When the (110) surface of OsY2Li (#225) is calculated with r²SCAN+rVV10, the WF is 3.48 eV.
When the (110) surface of chalcopyrite NaPN2 (#122) is calculated with r²SCAN, the ionization energy is 5.40 eV.
We ran r²SCAN on RuNiNdP2 (#129) (remark: 4f moments left out) and found that its net spin moment is 0.00 μB per atom.
We ran r²SCAN+rVV10 on nickel diantimonide (#58) and found that its mean atomic volume is 20.9 A^3/atom. Experimentally, it has a volume of 19.00 Å³/atom (diffraction).
We ran r²SCAN on TiLaSbO6 (#149) (temperature: 300, carriers: electrons, doping: 19) and found that its AMSET-calculated n-type mobility at 300 K along the axis with the second-highest mobility is 16 cm2/V·s, its Fröhlich scattering fraction for electrons in the impurity-free crystal at 300 K is 96 %, its μ_e (n = 10¹⁹ cm⁻³, 300 K, AMSET) is 16 cm2/V·s, its AMSET n-type conductivity at 300 K for n = 10¹⁹ cm⁻³ is 25 S/cm and its electron deformation potential is 2.4 eV.
When CCH|Ge1Si2|NC at +1.5% strain with 11×10¹² electrons per cm² is calculated with Quantum ESPRESSO (PBE, charged gate), the energy-gap Stark shift is 91 meV.
We ran r²SCAN+rVV10 on zinc-blende indium monoarsenide (#216) and found that its net spin moment is 0.00 μB per atom.
We ran r²SCAN on ScAcO3 (#167) and found that its formation energy is -3.82 eV atom⁻¹.
We ran r²SCAN+U on NiCeSr2O6 (#14) and found that its calculated E_g is 1.74 eV.
We ran our DFT code (r²SCAN, Freysoldt) on neighboring Ti–vacancy pair in ZrO2 (4-fold vacancy site, Δμ(O) = −2 eV) and found that its thermal ionisation energy of the first trapped electron is 1.46 eV, its structural relaxation energy associated with the first electron is 1.01 eV, its photoionization energy of the first trapped electron is 2.47 eV and its U value of the defect is 0.257 eV.
We ran r²SCAN+rVV10 on EuLaAsSe (#123) (remark: the magnetic order is undecided) and found that its net spin moment is 1.74 μB per atom.
When Sc2AuCuO4 (#166) is calculated with HSE, the calculated E_g is 3.10 eV.
When NaBaH3 (Pnma) (element: H, temperature: 600, vacancies: 2) is calculated with PET-MAD, by classical dynamics, the log₁₀ D*(H) (value or upper bound, 600 K, 2% H vacancies, uMLIP MD) is -5.37 cm²/s and the base-10 logarithm of the hydrogen ion conductivity (or its upper limit) at 600 K with 2% vacancies on the hydrogen sublattice from molecular dynamics using a universal machine-learning potential is -0.19 S/cm.
We ran r²SCAN+U, scaled to measurement on magnesium hydrogen selenite (#14) and found that its photoluminescence (PL) emission energy of divalent manganese from r2SCAN with a Hubbard U correction is 1.66 eV.
When X1-thulium monosilicate is calculated with B3LYP (remark: 4f levels left out), the calculated E_g is 6.66 eV.
When TlCl2 (#88) is calculated with r²SCAN+rVV10, the net spin moment is 0.00 μB per atom.